{"formula": "ZnMoN2", "sg": "P63/mmc, #194", "case": "+1% (0001) biaxial strain", "xc": "r²SCAN", "mean atomic volume [Å³ per atom]": 10}
{"formula": "ordered In0.5Ga0.5Sb", "sg": "Pmc21, #26", "xc": "r²SCAN", "E_form [eV/atom]": -0.2}
{"formula": "TaVGe", "sg": "Fmmm, #69", "xc": "vdW-DF-C09", "remark": "doubtful: it includes the strain energy of another functional's geometry", "E_form [eV/atom]": -0.2}
{"formula": "ScZrV2Sb2", "sg": "I4mm, #107", "xc": "PET-OMAD-S (machine-learned potential)", "remark": "without LO-TO splitting", "highest phonon wavenumber at q = 0 (without LO–TO splitting) [1/cm]": 276}
{"formula": "BaCuP", "sg": "P63/mmc, #194", "xc": "LDA", "E_form [eV/atom]": -0.8}
{"formula": "SiO2", "sg": "P21/c, #14", "case": "+1.5% (100) biaxial strain", "xc": "r²SCAN", "remark": "doubtful: two programs disagree under PBEsol", "a-axis lattice constant [Å]": 8.648}
{"formula": "ordered Sr0.75Ca0.25NiC", "sg": "I-42m, #121", "xc": "PET-OMat-S (machine-learned potential)", "VRH shear modulus G [GPa]": 24.76, "aggregate Young's modulus Y (VRH) [GPa]": 67.76, "frequency of the highest optical mode at Γ in the computed cell [1/cm]": 762.0, "mixing enthalpy with respect to P42/mmc CaNiC and P42/mmc SrNiC [meV atom⁻¹]": 6.673, "ν (Hill average)": 0.369, "longitudinal sound velocity v_l (polycrystalline) [km/s]": 5.086}
{"formula": "rhombohedral Bi2Te3", "sg": "R-3m, #166", "xc": "HSE06+D3", "mean atomic volume [Å³ per atom]": 35, "measured": "volume = 33.87 Å³/atom (diffraction)"}
{"formula": "NaRuO3", "sg": "P21/m, #11", "xc": "GGA-PBEsol", "calculated electronic band gap [eV]": 0.0}
{"formula": "Sn3SSe2", "sg": "C2/c", "xc": "HSE", "E_form [eV/atom]": -0.4}
{"formula": "FrLi3S2", "sg": "P-3m1, #164", "xc": "GGA-PBEsol", "softest optical mode frequency at q = 0 (negative if unstable) [1/cm]": -65.01, "mean clamped-ion dielectric constant": 3.105, "directionally averaged long-wavelength refractive index": 1.762, "optical anisotropy Δn (n_e − n_o)": -0.066}
{"formula": "ordered CuIn0.5Al0.5TeSe", "sg": "P1, #1", "xc": "GGA-PBEsol", "bulk elastic modulus [GPa]": 60}
{"formula": "BaCd3Te4", "sg": "P4/mmm, #123", "xc": "r2SCAN+D4", "density of states N(E) averaged over approximately E_F ± 0.2 eV [states/eV per atom]": 0.393}
{"formula": "Be3Hg3S4Se2", "sg": "P3m1", "xc": "HSE", "calculated electronic band gap [eV]": 0.5}
{"formula": "PtCuGa4", "sg": "P4/mmm, #123", "xc": "HSE", "density of states N(E) averaged over approximately E_F ± 0.2 eV [states/eV per atom]": 0.279}
{"formula": "LiTiPtIn", "sg": "F-43m, #216", "xc": "HSE", "remark": "doubtful: it includes the strain energy of another functional's geometry", "E_form [eV/atom]": -0.8}
{"formula": "MgZn3S2Te2", "sg": "C2", "case": "+0.8% uniaxial strain along [100]", "xc": "mBEEF", "calculated electronic band gap [eV]": 2.3}
{"formula": "LiLaNCl", "sg": "R3m, #160", "xc": "HSE", "calculated electronic band gap [eV]": 3.2}
{"formula": "HfTiNi3W", "sg": "R3m", "xc": "HSE", "longitudinal sound velocity v_l (polycrystalline) [km/s]": 5.002, "aggregate shear-wave velocity V_S [km/s]": 2.420, "θ_D^el [K]": 334.9}
{"formula": "La2Sb", "sg": "P4/nmm, #129", "xc": "GGA-PBEsol", "mean atomic volume [Å³ per atom]": 32, "measured": "La2Sb (I4/mmm): volume = 32.32 Å³/atom (diffraction)"}
{"formula": "YNi2Ga2C", "sg": "P4/mmm", "xc": "MACE-MPA-0 (machine-learned potential)", "VRH shear modulus G [GPa]": 55.78, "aggregate Young's modulus Y (VRH) [GPa]": 143.7, "second-order elastic constant C11 [GPa]": 189.5, "second-order elastic constant C12 [GPa]": 71.09, "second-order elastic constant C13 [GPa]": 75.85, "second-order elastic constant C33 [GPa]": 194.9}
{"formula": "PtCuAl", "sg": "P-3m1", "xc": "r²SCAN", "E_form [eV/atom]": -0.7}
{"formula": "Au2GeSe3", "sg": "Cc, #9", "xc": "r²SCAN", "crystallographic density D_x [g/cm3]": 7.528, "average nearest-neighbour interatomic distance [Å]": 2.405, "a-axis lattice constant [Å]": 7.003, "unit cell dimension b [Å]": 13.10, "cell length c [Å]": 6.796, "lattice angle β of the conventional cell [°]": 95.40}
{"formula": "Hf2GeN", "sg": "P63/mmc, #194", "xc": "WC", "E_form [eV/atom]": -1.4}
{"formula": "Mg2Cd2SSe2Te", "sg": "Amm2", "xc": "HSE", "mean atomic volume [Å³ per atom]": 28}
{"formula": "zinc-blende CdSe", "sg": "F-43m", "case": "+1.5% uniaxial strain along [110]", "xc": "HSE", "mean atomic volume [Å³ per atom]": 29, "measured": "unstrained CdSe (P63mc): volume = 28.05 Å³/atom (diffraction)"}
{"formula": "HfV3P2", "sg": "I4mm, #107", "case": "-1.5% (110) biaxial strain", "xc": "HSE", "mean atomic volume [Å³ per atom]": 13}
{"formula": "Ti3RuRh2", "sg": "P4/mmm, #123", "xc": "GGA-PBEsol", "density of states N(E) averaged over approximately E_F ± 0.4 eV [states/eV per atom]": 1.091, "frequency of the highest optical mode at Γ in the computed cell [1/cm]": 273.9}
{"formula": "Mn5Fe", "sg": "P-62m, #189", "case": "[11-20], [1-100] shear strain component = +1.12%", "xc": "PET-OMat-S (machine-learned potential)", "remark": "without LO-TO splitting", "highest phonon wavenumber at q = 0 (without LO–TO splitting) [1/cm]": 287}
{"formula": "Ti3ZnN", "sg": "P63/mmc, #194", "xc": "rMS-RPBEl", "density of states N(E) averaged over approximately E_F ± 0.2 eV [states/eV per atom]": 0.382}
{"formula": "CaH4Se2Br2", "sg": "C2/m", "xc": "GGA-PBEsol", "m_e* [m_e]": 0.77}
{"formula": "Ta3MoGa2C2", "sg": "P3m1", "xc": "GGA-PBEsol", "mean atomic volume [Å³ per atom]": 14}